First-principles data

Within GGA-PBEsol, Au₂S [Pn3̄m] (remark: doubtful) is found to have an atomic volume of 24.5 A^3/atom. In the lab, Au2S (Pn-3m) shows a volume of 21.09 Å³/atom (diffraction).
ordered W₀.₅Mo₀.₅O₃ [Cmcm] (Cmcm atomic arrangement with 67% mixed pairs) was studied in r²SCAN (remark: doubtful: it includes the strain energy of another functional's geometry), where its relative energy vs. Pmm2 ordering equals 1.876 meV atom⁻¹.
W2SeTe3 [P3m1] (at 1.5 GPa) was studied in PBE+D3(BJ), where its unit cell dimension a equals 3.421 Å, its unit-cell parameter c equals 13.30 Å, its ρ_calc equals 10.22 g/cm^3, its average nearest-neighbour interatomic distance equals 2.657 Å, its shortest W–neighbor distance in the first coordination shell equals 2.551 Å and its maximum first-shell W–neighbour separation r_max equals 2.717 Å.
AuNaF₄ [I4/mcm] (+2% biaxial strain parallel to (110)) was studied in GGA-PBE (remark: doubtful), where its electron effective mass equals 2.81 m_e.